At the HSE03 level, an Y2Ni2Te(11-20) slab (space group P-6m2) (4.0 Å film) (remark: doubtful: it includes the strain energy of another functional's geometry) shows a surface energy of 1.05 J/m2.
At the DFT-HSE06 level, Cs2AgCoI2Cl4 (space group C2/m) shows a mean distance from Cl to its nearest neighbour of 2.264 Å and a mean distance from I to its nearest neighbour of 2.658 Å.
According to DFT-PBEsol, NiAuTe4 (space group P2/m) has a density of states within about 0.4 eV of the Fermi level of 0.557 states/eV per atom.
At the HISS level, SrCo3B2 (space group P6/mmm) shows a density of states within about 0.4 eV of the Fermi level of 0.130 states/eV per atom.
At the DFT-PBEsol level, HfTi5Co4Li6 (space group Amm2) shows a volume of 14.6 Å³/atom.
According to DFT-PBEsol, La8Al2Sb2Se3S (space group C2/m) has a calculated band gap of 0.00 eV.
According to DFT-HSE06, a neutral vacancy on the gallium sublattice (V_Ga) (site 3 of 4) in Ga4B3As7 (space group Cm) (42-atom cell) has a calculated gap between filled and empty levels of 0.000 eV.
According to DFT-HSE06, the (11-20) surface of TaVN (space group P3m1) (7.5 Å film) has a work function of 3.51 eV.
At the DFT-HSE06 level, a Ti6CSb2(111) slab (space group Fm-3m) (9.6 Å film) shows a calculated band gap of 0.00 eV.
At the DFT-PBEsol level, Pt4PdNi5 (space group P4/mmm) shows a transverse speed of sound in a polycrystal of 2.570 km/s and an elastic Debye temperature of 366.1 K.
At the DFT-r2SCAN level, the (010) face of CaO2 (calcium peroxide) (space group Pna2_1) (7.2 Å film) shows a surface energy of 1.35 J/m2.
According to DFT-PBEsol, Fe3Co2Ni7 (space group Amm2) has a lattice constant a of 3.468 Å, a lattice constant b of 14.82 Å and a lattice constant c of 4.944 Å.
According to HISS, a V5Ru2(100) slab (space group C2/m) (4.6 Å film) has a work function of 3.96 eV.
At the AM05 level, the (11-20) surface of KCdBiCl6 (space group P312) (13.8 Å film) shows a calculated band gap of 3.33 eV.
At the PET-OMat-S (machine-learned potential) level, ScFe6Ge4 (space group R-3m) (remark: not the ground state; without LO-TO splitting) shows a top optical phonon of 314 cm-1.
At the DFT (LDA) level, TiCrN (space group P4/nmm) shows a density of states within about 0.2 eV of the Fermi level of 0.603 states/eV per atom.
At the DFT-HSE06 level, Ga2Te5 (digallium pentatelluride) (space group I4/m) shows a calculated band gap of 1.60 eV. In experiments on Ga2Te5 (I4/m), the smallest direct gap is 1.36 eV (film, optical absorption corrected for scattering).
At the DFT-HSE06 level, a neutral platinum antisite on the aluminum site (Pt_Al) in PtAl4Si (space group P4/mmm) (24-atom cell) shows a density of states within about 0.4 eV of the Fermi level of 0.259 states/eV per atom.
At the PET-OMat-S (machine-learned potential) level, a neutral Sc vacancy (site 2 of 2) in Sc6ZnSe5 (space group C2/m) (36-atom cell, from the pure elements) shows a defect formation energy of 1.37 eV.
At the vdW-DF-cx level, a NaCl-type indium arsenide(110) slab (16.0 Å film) (remark: doubtful: it includes the strain energy of another functional's geometry) shows a surface energy of 0.75 J/m2. Experimentally, InAs (F-43m) has a surface energy of 0.43 J/m² (single crystal, (110) face, indentation).
At the DFT-HSE06 level, a NiAs-type scandium monotelluride(11-20) slab (space group P6_3/mmc) (14.1 Å film) shows a work function of 3.26 eV.
According to DFT-PBEsol, a HfNiGe2(100) slab (space group Pmn2_1) (3.9 Å film) has a work function of 4.81 eV.
At the DFT-HSE06 level, a Sr2Ca4La(11-20) slab (space group P3m1) (5.8 Å film) (remark: doubtful) shows a density of states within about 0.2 eV of the Fermi level of 1.181 states/eV per atom.
At the GW (G0W0 from r2SCAN) level, iron substituting for zinc (Fe_Zn) (4-fold site) in Zn2TiO4 (zinc orthotitanate) (space group P4_322) (1 in 8) (remark: doubtful) shows a calculated widest gap near the Fermi level of 2.401 eV. In experiments on undoped Zn2TiO4 (cubic inverse spinel, Fd-3m), the optical gap is 3.44 eV (direct Tauc plot, phase assigned within multiphase powder, diffuse reflectance Tauc plot).